{"compound": "Cs2PdC2", "space_group": "No. 164", "method": "PBEsol", "bulk modulus [GPa]": 33}
{"compound": "LuScP2O8", "space_group": "No. 119", "method": "PBE", "bulk modulus [GPa]": 143}
{"compound": "alpha-molybdenum diboride", "space_group": "No. 191", "system": "under 20 GPa", "method": "PBEsol", "bulk modulus [GPa]": 399, "experiment": "MoB2 (P6/mmm): bulk modulus = 317 GPa (powder, synchrotron XRD in a diamond anvil cell to 32.1 GPa)"}
{"compound": "LuHf2B6", "space_group": "No. 166", "method": "PET-OMAD-S (machine-learned potential)", "bulk modulus [GPa]": 250}
{"compound": "Nb3TaN4", "space_group": "No. 187", "method": "r2SCAN", "bulk modulus [GPa]": 340}
{"compound": "Li6BiSb", "space_group": "No. 59", "system": "superlattice, 2/2 stacking", "method": "MACE-MPA-0 (machine-learned potential)", "bulk modulus [GPa]": 30}
{"compound": "Ta2NbN3", "space_group": "No. 187", "method": "PBEsol", "bulk modulus [GPa]": 356}
{"compound": "InAlN2", "space_group": "No. 160", "method": "PBEsol", "bulk modulus [GPa]": 162}
{"compound": "LiBiSe2", "space_group": "No. 166", "method": "PET-OMAD-S (machine-learned potential)", "bulk modulus [GPa]": 38}
{"compound": "half-Heusler HfNiSi", "method": "PBE", "bulk modulus [GPa]": 152}
{"compound": "magnesite (magnesium carbonate)", "method": "PBEsol", "bulk modulus [GPa]": 113, "experiment": "bulk modulus = 107 GPa (calcite structure, powder, 300 K, high-pressure energy-dispersive XRD)"}
{"compound": "B2 ruthenium aluminide", "method": "RPBE", "bulk modulus [GPa]": 193, "experiment": "bulk modulus = 208 GPa (polycrystal, experimental column of Table 8)"}
{"compound": "ScInGaN3", "space_group": "No. 156", "method": "PET-MAD-S 1.6+D3(BJ) (machine-learned potential)", "bulk modulus [GPa]": 224}
{"compound": "VMo3N4", "space_group": "No. 187", "method": "PBEsol", "bulk modulus [GPa]": 374}
{"compound": "WTiC2", "space_group": "No. 25", "method": "PET-MAD-S 1.6 (machine-learned potential)", "bulk modulus [GPa]": 274}
{"compound": "YTe", "space_group": "P-6m2", "method": "PET-OMAD-S (machine-learned potential)", "bulk modulus [GPa]": 64, "experiment": "YTe (Fm-3m): bulk modulus = 67 GPa (powder, high-pressure energy-dispersive XRD)"}